First-principles data

CrMn2Si(110) slab [Fm-3m], 3.9 Å film by PBEsol (remark: doubtful) => calculated band gap 0.00 eV
Hf4RuRh3 [I4/mmm], substitutional Nb impurity at the Hf site, 1 in 16 by PBEsol => substitution energy 1.35 eV
Zr2Ti2VC5 [R-3m], neutral vanadium-on-Ti antisite, 40-atom cell, from the pure elements by MACE-MPA-0 (machine-learned potential) => defect formation energy 0.94 eV
Zr7Te [Fm-3m], substitutional Cl impurity at the Te site, 1 in 4 by LDA => density of states within about 0.4 eV of the Fermi level 1.244 states/eV per atom
TaNb3O10 [Pm] by BLYP => volume 18.1 Å³/atom
AlB2-type ZrB2, substitutional Pb impurity at the Zr site, 1 in 8 by r2SCAN => density of states within about 0.4 eV of the Fermi level 0.141 states/eV per atom
wolframite-type ScNbO4 by GW (G0W0 from r2SCAN) => calculated widest gap near the Fermi level 5.277 eV, calculated gap between filled and empty levels 5.277 eV; vs measured: band gap 4.8 eV (monoclinic wolframite-type, powder, UV-vis diffuse reflectance)
Ba2ThCu2S5 [C2/m], neutral S-on-Cu antisite, 30-atom cell, from the pure elements by r2SCAN => defect formation energy 1.64 eV